Computed values

compound  symmetry  case  method  remark  result  observed
lanthanum dicarbide  Fmmm, no. 69  -  MACE-MPA-0 (machine-learned potential)  -  highest zone-centre vibration of the computed cell 1670 cm⁻¹  -
spinel hafnium(IV) nitride  -  -  DD-r²SCANH  -  theoretical band gap 2.11 eV  Hf3N4 (I-43d): band gap 1.8 eV (at an unstated temperature, by x-ray absorption and emission)
Cs₂SrF₄  I4/mmm, no. 139  (001) plane strained biaxially by +0.5%  r²SCAN  -  energy relative to the unstrained cell 0.272 meV/atom; mean in-plane stress, positive in tension 0.359 GPa  -
Hf₂Ti₂Se₅S₃  P1, no. 1  -  optB88-vdW  doubtful: the gap is so narrow that the bands may be crossed or inverted  theoretical band gap 0.02 eV  -